Simulation summary

PET-MAD-S 1.6 (machine-learned potential) gives tetragonal Hf4Zr3C3N4 (I4mm) a bulk modulus of 215 GPa.

PET-MAD-S 1.6 (machine-learned potential) gives monoclinic GaAl6NAs6 (Cm) a bulk modulus of 76 GPa.

PET-MAD-S 1.6 (machine-learned potential) predicts that cubic perovskite SrHfO3 has a bulk modulus of 167 GPa.

EAM (force field) gives monoclinic W3Re (P2/m) a bulk modulus of 443 GPa.

MACE-MPA-0 (machine-learned potential) gives InGaAl2O6 (Cm) a bulk modulus of 109 GPa.

MACE-MPA-0 (machine-learned potential) predicts that tetragonal PbCaNb2O6 (P4/mmm) has a bulk modulus of 171 GPa.

PET-OMat-S (machine-learned potential) gives hexagonal Ta2NbC3 (P-62m) a bulk modulus of 262 GPa.

Experiment gives CeSn3 (Pm-3m) a bulk modulus of 54 GPa. r2SCAN meta-GGA predicts that cubic CeSn3 (Pm-3m) has a bulk modulus of 68 GPa.

In experiments on SiO2 (P42/mnm), the bulk modulus is 308 GPa (Brillouin scattering). DFT (PBEsol) predicts that stishovite (SiO2) has a bulk modulus of 291 GPa.

MACE-MPA-0 (machine-learned potential) gives NiMn2SnO6 (R3) (remark: not the ground state) a bulk modulus of 175 GPa.

DFT (PBEsol) predicts that trigonal HgBeS2 (P3m1) has a bulk modulus of 70 GPa.

As measured, BaTiO3 (Pm-3m) has a bulk modulus of 200 GPa (cubic perovskite). optB88-vdW predicts that cubic BaTiO3 has a bulk modulus of 169 GPa.

PET-OMat-S (machine-learned potential) predicts that trigonal Al5GaN6 (P31m) has a bulk modulus of 189 GPa.

DFT (PBEsol) gives cubic ordered Mg0.75Hg0.25 (Pm-3m) a bulk modulus of 47 GPa.

DFT (PBEsol) predicts that cubic RbPbI3 (Pm-3m) has a bulk modulus of 17 GPa.

In experiments on Pd (Fm-3m), the bulk modulus is 189 GPa (fcc). DFT (PBE) gives fcc Pd a bulk modulus of 169 GPa.

When unstrained PbTiO3 (tetragonal perovskite, P4mm) is measured, the bulk modulus is 88 GPa (single crystal, Brillouin light scattering). PET-OMat-S (machine-learned potential) gives cubic PbTiO3 (Pm-3m) (same cell size and shape as PbHfO3) a bulk modulus of 91 GPa.

SevenNet-l3i5 (machine-learned potential) gives tetragonal SrAl2PbO6 (P4/mmm) a bulk modulus of 161 GPa.

SevenNet-0 (machine-learned potential) gives In3Na5O4 (C2/m) a bulk modulus of 40 GPa.

PBE+D3(BJ) predicts that Janus SnSSe (P3m1) has a bulk modulus of 35 GPa.

GFN1-xTB (tight binding) gives B4N3P (P-6m2) (remark: doubtful: it relaxed to a cell whose proportions differ from the given one's by over 8%) a bulk modulus of 117 GPa.

Measurements on TaC (Fm-3m) find a bulk modulus of 283 GPa (rock salt, single crystal, from measured single-crystal elastic constants). DFT (PBE) predicts that cubic TaC has a bulk modulus of 328 GPa.

MACE-MPA-0 (machine-learned potential) gives CoPtNi2 (C2/m) a bulk modulus of 217 GPa.

PET-OMat-S+D3(BJ) (machine-learned potential) predicts that trigonal ordered Sn0.125Si0.875C (P3m1) has a bulk modulus of 202 GPa.